First-principles data

Task: estimate the PBE result for hexagonal S$_{10}$Ti$_9$ (P$\bar{6}$m2).
Answer: average volume per atom 16.0 Å^3/atom

Q: What does r2SCAN give for tetragonal Ca$_4$Cd$_3$Pd$_2$Pr (P4/mmm)?
A: The average volume per atom is 25.4 Å^3/atom.

Q: What does PBE give for double perovskite Ca$_2$CrO$_6$Os?
A: The average volume per atom is 11.3 Å^3/atom.

Q: What does r2SCAN give for tetragonal CoS (P4$_2$/mmc)?
A: The average volume per atom is 16.4 Å^3/atom.
Measurements on CoS (P63/mmc) find a volume of 12.66 Å³/atom (diffraction).

Task: estimate the r2SCAN result for hexagonal CoLaNi$_4$ (P$\bar{6}$m2).
Answer: average volume per atom 14.1 Å^3/atom

Task: estimate the HSE06 result for orthorhombic AsCuMg (Pnma).
Answer: average volume per atom 16.4 Å^3/atom
In experiments on AsCuMg (P4/nmm), the volume is 16.31 Å³/atom (diffraction).

Task: estimate the r2SCAN+rVV10 result for AcSn2Br7 (P21).
Answer: average volume per atom 31.7 Å^3/atom

Q: What does r2SCAN+U give for rhombohedral Co$_2$La$_3$O$_{14}$Sb$_3$ (R$\bar{3}$m)?
A: The average volume per atom is 13.1 Å^3/atom.

Q: What does PBEsol give for monoclinic F$_6$LaTl (C2)?
A: The average volume per atom is 12.9 Å^3/atom.

Q: What does r2SCAN give for Ba2BC2N2(CN) (Imm2)?
A: The average volume per atom is 19.8 Å^3/atom.

Q: What does r2SCAN give for Lu6Cu2Sn (Immm)?
A: The average volume per atom is 24.1 Å^3/atom.

Q: What does r2SCAN give for Eu2Ir2Si (C2/c)?
A: The average volume per atom is 21.1 Å^3/atom.

Q: What does PBE give for hexagonal Be$_{17}$Rh$_2$ (P$\bar{6}$m2)?
A: The average volume per atom is 8.6 Å^3/atom.

Q: What does r2SCAN+rVV10 give for trigonal Bi$_2$MgTe$_4$ (P3m1)?
A: The average volume per atom is 34.6 Å^3/atom.

Task: estimate the r2SCAN result for cubic BH$_4$K (F$\bar{4}$3m).
Answer: average volume per atom 13.9 Å^3/atom
When BH4K (P42/nmc) is measured, the volume is 12.01 Å³/atom (diffraction).

Q: What does r2SCAN give for tetragonal Fe$_2$P$_4$Sr (I4/mmm)?
A: The average volume per atom is 16.6 Å^3/atom.

Task: estimate the PBE result for rhombohedral Ca$_2$IN (R$\bar{3}$m).
Answer: average volume per atom 23.1 Å^3/atom

Q: What does PBE give for trigonal AlCo$_5$Ga$_2$Ti$_3$ (P3m1)?
A: The average volume per atom is 13.1 Å^3/atom.

Q: What does r2SCAN+U give for monoclinic Cr$_3$FeLi$_3$O$_8$ (C2/m)?
A: The average volume per atom is 9.4 Å^3/atom.

Task: estimate the r2SCAN+rVV10 result for triclinic Ba$_3$Fe$_2$H$_4$O$_9$ (P1).
Answer: average volume per atom 10.9 Å^3/atom

Task: estimate the r2SCAN result for hexagonal Eu$_2$H$_6$Os (P6$_3$mc).
Answer: average volume per atom 11.3 Å^3/atom

Task: estimate the r2SCAN+U result for Tl3CoCl5 (I4/mcm).
Answer: average volume per atom 28.4 Å^3/atom
In the lab, Tl3CoCl5 (I4/mcm) shows a volume of 28.62 Å³/atom (diffraction).

Q: What does r2SCAN give for rhombohedral Ca$_2$Pd$_7$Zn$_{10}$ (R3m)?
A: The average volume per atom is 16.0 Å^3/atom.

Task: estimate the r2SCAN result for trigonal Fe$_3$Si$_2$V (P$\bar{3}$m1).
Answer: average volume per atom 10.8 Å^3/atom